Computed values

When vacancy-ordered double perovskite RuK$_{2}$Br$_{6}$ is calculated with OFR2, the density of states within about 0.2 eV of the Fermi level is 0.573 states/eV per atom, the spin polarisation near the Fermi level is -99.96 % and the largest spin moment on one atom is 1.383 μB. We ran r2SCAN on chalcopyrite CuGaS2 in I-42d (-1.5% biaxial strain in the (001) plane) and found that its calculated band gap is 1.32 eV. Experimentally, unstrained CuGaS2 (chalcopyrite, I-42d) has a band gap of 2.43 eV. We ran r2SCAN on ordered Ir$_{2}$PdIn$_{2.5}$Ga$_{0.5}$ in I4/mmm and found that its volume is 16.5 Å³/atom. We ran HSE06 on SnPt$_{2}$Y in Fm-3m and found that its density of states within about 0.2 eV of the Fermi level is 0.401 states/eV per atom and its mean Fermi velocity is 8.528 10⁵ m/s. When KHI$_{2}$ in I4/mcm is calculated with HISS, the calculated smallest direct gap is 5.140 eV. We ran PET-OMat-S (machine-learned potential) on B19 AuTi in Pmma (biaxial ε$_{∥}$ = -1%, (100) plane) and found that its volume is 16.9 Å³/atom. Measurements on unstrained AuTi (Pm-3m) find a volume of 17.23 Å³/atom (diffraction). When Al3As2N in Cmc21 is calculated with LDA (remark: doubtful), the mean electron effective mass is 0.32 m_e. We ran rVV10 on Sn3VS7Te in P3m1 (on the lattice of Sn3ZrS7Te) and found that its density of states within about 0.4 eV of the Fermi level is 0.282 states/eV per atom, its spin polarisation near the Fermi level is 59.04 % and its largest spin moment on one atom is 1.352 μB. When Zn$_{3}$Ca$_{2}$S$_{5}$ in R3m is calculated with r2SCAN, the mean electron effective mass is 0.25 m_e. When KAcSe$_{2}$ in R-3m is calculated with PBE0-1/3, the calculated smallest direct gap is 4.877 eV. When BaSr3AsBiO in I4mm is calculated with r2SCAN, the volume is 31.0 Å³/atom. When SnAlCaH in P3m1 is calculated with HSE06, the lowest optical phonon at the zone centre (negative if imaginary) is 119.7 cm⁻¹. We ran PBEsol on ordered Mg$_{0.5}$Zn$_{0.5}$O in R3m (at 10 GPa) (remark: doubtful: two programs disagree under PBEsol) and found that its mean lattice thermal conductivity at 300 K with a single isotope of each element is 45.66 W/(m K). When AgCoTe$_{4}$ in P2/m (at 1.5 GPa) is calculated with HSE06, the calculated band gap is 0.00 eV. When BiLi$_{2}$Rb$_{4}$Sb in Amm2 ([001] axis strained by +3%, remaining dimensions unchanged) is calculated with PET-OMat-S (machine-learned potential) (remark: without LO-TO splitting), the highest zone-center phonon frequency is 391 cm-1. When Ag$_{3}$Fr$_{2}$I$_{2}$Br$_{3}$ in C2/m is calculated with DD-PBE0, the calculated smallest direct gap is 4.234 eV. We ran r2SCAN on hexagonal Lu$_{2}$O$_{3}$ and found that its highest zone-centre vibration of the computed cell is 627.5 cm⁻¹. When AgIrCaBaN in Imma (biaxial ε$_{∥}$ = -1%, (001) plane) is calculated with r2SCAN (remark: without LO-TO splitting), the highest zone-center phonon frequency is 900 cm-1. When Zn$_{2}$Rh$_{3}$Ta in P4/mmm is calculated with PBEsol (remark: without LO-TO splitting), the highest zone-center phonon frequency is 219 cm-1. When ScIn2N3 in Cmc21 is calculated with PET-OMAD-S+D3(BJ) (machine-learned potential), the formation energy is -0.66 eV/atom. We ran AM05 on half-Heusler TiIrSb in F-43m (-1.2% uniaxial strain along [110]) and found that its energy relative to the unstrained cell is 1.610 meV/atom and its uniaxial stress, positive in tension is -2.220 GPa. When CuCaGe in P4/nmm is calculated with SCAN, the density of states within about 0.2 eV of the Fermi level is 0.480 states/eV per atom. When ZnMoNbTi in P4mm (-3% [001] uniaxial strain) is calculated with PBEsol, the density of states within about 0.2 eV of the Fermi level is 0.786 states/eV per atom, the mean Fermi velocity is 2.979 10⁵ m/s, the energy relative to the unstrained cell is 7.761 meV/atom and the uniaxial stress, positive in tension is -5.631 GPa. We ran HSE06 on AuNb$_{2}$C in R-3m (remark: without LO-TO splitting) and found that its highest zone-center phonon frequency is 668 cm-1. We ran r2SCAN on CaPb4S5 in Immm and found that its volume is 26.0 Å³/atom. When SrCo2Ge2 in I4/mmm is calculated with PBEsol, the volume is 16.9 Å³/atom. When SnZnP$_{2}$ in P-4m2 (at 8 GPa) is calculated with PBEsol (remark: without LO-TO splitting), the highest zone-center phonon frequency is 374 cm-1. When Ag$_{2}$SrS$_{2}$ in P-3m1 is calculated with PBEsol (remark: doubtful), the mean electronic relative permittivity is 7.869 and the long-wavelength refractive index (mean over directions) is 2.805. When ordered Mg$_{0.2}$Zn$_{0.8}$Se in I-4m2 is calculated with PET-MAD-S 1.6 (machine-learned potential), the lowest optical phonon at the zone centre (negative if imaginary) is 49.47 cm⁻¹. When YNi2Ga in R-3m is calculated with SevenNet-l3i5 (machine-learned potential), the shear modulus (Hill average) is 37.59 GPa, the Young's modulus (Hill average) is 100.2 GPa, the elastic constant C11 is 179.6 GPa, the elastic constant C12 is 90.68 GPa, the elastic constant C13 is 62.52 GPa and the elastic constant C33 is 128.5 GPa. When half-Heusler SnPdHf (at 1 GPa) is calculated with BEEF-vdW, the volume is 21.5 Å³/atom. Experimentally, SnPdHf (F-43m) at ambient pressure has a volume of 20.83 Å³/atom (diffraction). We ran rMS-RPBEl on Ni$_{2}$AgTa in I4/mmm and found that its volume is 13.6 Å³/atom.